We ran r²SCAN on CoNi6Ga intermetallic (P-6m2) and found that its frequency of the lowest Γ-point optical mode is 56 cm⁻¹ and its highest Γ-point phonon frequency without LO–TO splitting is 300 cm⁻¹.
Experimentally, NiFe2O4 (Fd-3m) has a bulk modulus of 187.7 GPa (polycrystal, 298 K, adiabatic). We ran r²SCAN+U on NiFe2O4 (C2/m) and found that its bulk modulus B is 199 GPa.
When the (101) surface of YMgPTe (Pnma) is calculated with r²SCAN+rVV10, the ionization energy is 4.19 eV.
We ran r²SCAN on the (3-2-12) surface of V12Cu3Ga4AlN4 (R3) and found that its γ_surf is 2.57 J/m2.
We ran r²SCAN+DMFT at 600 K with a fixed double counting on MgMn3CoNi3 intermetallic (R-3m) (double counting: fixed, kelvin: 600) and found that its magnetic-ion character at the poorer band edge in DMFT, set to 0 if gapless or if a wide band determines the gap is 0.00 %.
We ran r²SCAN on CrFeNi2 (I4/mmm) and found that its formation energy is 0.00 eV/atom.
We ran r²SCAN+rVV10 on palladium gallium sulfide (PdGaS3) (R-3m) and found that its D_calc is 4.76 g/cm³, its energy relative to competing phases is 120 meV per atom, its crystal binding energy relative to isolated atoms is 3.83 eV/atom and its density of states at the Fermi level is 0.22 per eV per atom.
When sodium calcium arsenide (NaCaAs) (F-43m) is calculated with HSE, the calculated VBM–CBM gap is 2.28 eV.
When copper molybdenum oxide (CuMoO3) (P-6m2) is calculated with r²SCAN, the mean atomic volume is 15.7 Å3/atom.
When scandium titanium vanadium nitride (ScTiVN3) (P3m1) is calculated with r²SCAN, the highest magnetic moment on any atom is 1.36 μ_B, the magnetization is 0.00 T, the magnitude of the spin polarisation P at the Fermi energy is 0.00 % and the ferromagnetic stabilization energy relative to the lowest competing magnetic order is -199 meV per magnetic atom.
When SrLa (P-3) is calculated with r²SCAN, the mean atomic volume is 47.2 Å3/atom.
In experiments on Mg2As2O7 (C2/m), the volume is 11.77 Å³/atom (diffraction). When magnesium pyroarsenate (Fd-3m) is calculated with r²SCAN, the mean atomic volume is 9.6 Å3/atom.